Simulation summary

NaLuS2 (space group R-3m) by revPBE => harmonic average of the effective mass of holes over crystal directions 0.518 mₑ
zinc metasilicate (space group R3m) by SevenNet-l3i5+D3(BJ) (machine-learned potential) => shear modulus (VRH average) 26.10 GPa, isotropic Young's modulus in the Voigt–Reuss–Hill (VRH) scheme 70.60 GPa, C11 229.6 GPa, C12 172.1 GPa, C13 34.79 GPa, C33 50.62 GPa
zinc-blende gallium nitride, +3% biaxial strain in the (110) plane by r2SCAN+D4 => calculated lowest direct bandgap 1.670 eV; vs measured: unstrained GaN (zincblende, F-43m): band gap = 3.23 eV (298 K)
MnTl₅O₄ (space group Pmn2₁) by PBE+U => highest spin moment of any atom 3.820 Bohr magnetons
Ta₂W₂S₃Se₅ (space group P3m1) by vdW-DF-cx => mean atomic volume 20.1 Å3/atom
CuTi (space group R3̄m) by r²SCAN => mean atomic volume 14.2 Å3/atom; vs measured: CuTi (P4/mmm): volume = 14.08 Å³/atom (diffraction)
AlScZnO₄ (space group R3m) by PBEsol => electron effective mass m* 0.31 mₑ
WSnO₅ (space group I4mm) by PBEsol => calculated VBM–CBM gap 2.21 eV